LDA predicts that NiCo3Fe4 (Cmmm) (ε_biax = -1% in the (001) plane) has a volume per atom of 10.5 Å³/atom.

GGA-PBEsol predicts that NiPdFe2 (P4/mmm) (ε_biax = +1.5% in the (001) plane) (remark: doubtful) has a mean magnitude of the group velocity on the Fermi surface of 4.603 10⁵ m/s.

LDA predicts that ordered InTe0.5Se0.5 (R3m) has a formation energy from the elements of -0.39 eV/atom.

r²SCAN predicts that LiBPbO4 (I-4) (on the lattice of LiBGeO4) has a lowest optical phonon frequency at Γ (imaginary shown as negative) of 143.5 cm^-1, an average high-frequency dielectric constant of 4.127, a mean long-wavelength refractive index of 2.032 and a double refraction (n_e − n_o) of 0.079.

r2SCAN+D3(BJ) gives InB5N6 (P-62m) (under 2 GPa) a lattice constant a of 4.625 angstrom, a c of 6.359 angstrom, a crystallographic density D_x of 3.564 g cm⁻³, a ⟨d_NN⟩ of 1.510 angstrom, a minimum first-shell coordination distance d_min of B of 1.389 angstrom and a maximum first-shell bond length around boron of 1.543 angstrom.

GGA-PBE predicts that CoRu (Pm-3m) has a density of states within about 0.2 eV of the Fermi energy of 1.716 states/eV per atom, a mean magnitude of the group velocity on the Fermi surface of 3.173 10⁵ m/s, a spin polarization P close to the Fermi level of -49.15 % and a max. atomic spin moment m_s of 1.421 μB.

GGA-PBEsol gives hcp elemental cadmium (P6_3/mmc) (biaxially strained by -4.5% in the (10-10) plane, cell otherwise fixed) a ⟨d_NN⟩ of 2.809 angstrom, a minimum first-shell coordination distance d_min of Cd of 2.809 angstrom and a maximum first-shell bond length around cadmium of 3.197 angstrom.

PET-OMAD-S (machine-learned potential) gives AlB4P5 (Cm) (remark: doubtful: the cell isn't fully relaxed) a θ_D^el of 843.4 K.

PET-OMat-S (machine-learned potential) predicts that HfWSi (P3m1) has a bulk modulus B of 151 GPa.

r2SCAN+rVV10 predicts that Mg2ZnO3 (P-6m2) (remark: doubtful: it includes the strain energy of another functional's geometry) has an energy difference ΔE with respect to the P-3m1 ordered configuration of -1.978 meV/atom.

HSE06@PBE predicts that orthorhombic barium indium oxide (-2.25% [100] uniaxial strain, lateral dimensions fixed) has a calculated E_g (direct) of 2.371 eV. Experimentally, Ba2In2O5 (Ima2) has an optical gap of 2.94 eV (at an unstated temperature, by diffuse reflectance spectroscopy, on a polycrystal).

SevenNet-0 (machine-learned potential) predicts that Ni7Hf4Ge6 (Im-3m) (ε_biax = +3% in the (001) plane) has an E_strained − E_unstrained of 16.13 meV/atom and an average in-plane stress (tensile positive) of 5.707 GPa.